Simulation summary

## Sn2STe [R-3m], using the Pb2STe cell parameters
PET-OMAD-S (machine-learned potential) results
bulk modulus K: 37 GPa

## rock-salt ScN [Fm-3m]
rev-vdW-DF2 results
bulk modulus K: 205 GPa
measured: bulk modulus 221 GPa (powder, synchrotron XRD in a diamond anvil cell to 53.9 GPa)

## B1 zirconium mononitride
DFT-PBEsol results
bulk modulus K: 270 GPa
measured: bulk modulus 216 GPa (single crystal, from measured single-crystal elastic constants)

## In2BAs3 [P3m1]
SevenNet-0 (machine-learned potential) results
bulk modulus K: 56 GPa

## strontium orthotellurate (Sr3TeO6) [R-3]
CHGNet 0.3.0 (machine-learned potential) results
bulk modulus K: 95 GPa

## CaCdAsBr [P-6m2]
MACE-MPA-0 (machine-learned potential) results
bulk modulus K: 39 GPa

## 2H-silicon
GFN1-xTB (tight binding) results
bulk modulus K: 83 GPa
measured: Si (Fd-3m): bulk modulus 98 GPa (isothermal)

## In5N2As3 [C2]
PET-OMat-S+D3(BJ) (machine-learned potential) results
bulk modulus K: 74 GPa

## Ti2CoCu [P4/mmm]
PET-OMat-S (machine-learned potential) results
bulk modulus K: 141 GPa

## Ti2IrNiSi2 [P2_1/m]
PET-OMat-S (machine-learned potential) results
bulk modulus K: 185 GPa

## NiCu2AuSn2 [I4mm]
PET-OMat-S (machine-learned potential) results
bulk modulus K: 101 GPa

## Al3PAsSb [P3m1]
DFT-PBEsol results
bulk modulus K: 67 GPa

## Zr6BSnSi [P-62c]
PET-OMat-S (machine-learned potential) results
bulk modulus K: 118 GPa

## YCuNi4 [Cmmm]
MACE-MPA-0 (machine-learned potential) results
bulk modulus K: 136 GPa

## In2ClI [P4/mmm]
MACE-MPA-0 (machine-learned potential) results
bulk modulus K: 18 GPa

## Pt [Fm-3m]
DFT-PBE results
bulk modulus K: 249 GPa
measured: bulk modulus 278.3 GPa (300 K)

## Hg6SSe4Te [P3m1], using the Cd6SSe4Te cell parameters
DFT-PBE results
bulk modulus K: 48 GPa

## W4Ta3 [C2/m]
MACE-MPA-0 (machine-learned potential) results
bulk modulus K: 307 GPa

## B2 RuAl [Pm-3m]
DFT-PBE results
bulk modulus K: 200 GPa
measured: bulk modulus 208 GPa (polycrystal, experimental column of Table 8)

## Te2MoO9 [Cmmm]
CHGNet 0.3.0 (machine-learned potential) results
bulk modulus K: 116 GPa

## tin (Sn) [Pm-3m]
DFT (LDA) results
bulk modulus K: 57 GPa
measured: Sn (I41/amd): bulk modulus 52 GPa

## SnGe2C3 [Imm2]
PET-MAD-S 1.6 (machine-learned potential) results
bulk modulus K: 163 GPa

## GaIn2N3 [P-3m1]
DFT-PBE results
bulk modulus K: 171 GPa

## NbSnS4 [P2/m]
PBE+D3(BJ) results
bulk modulus K: 39 GPa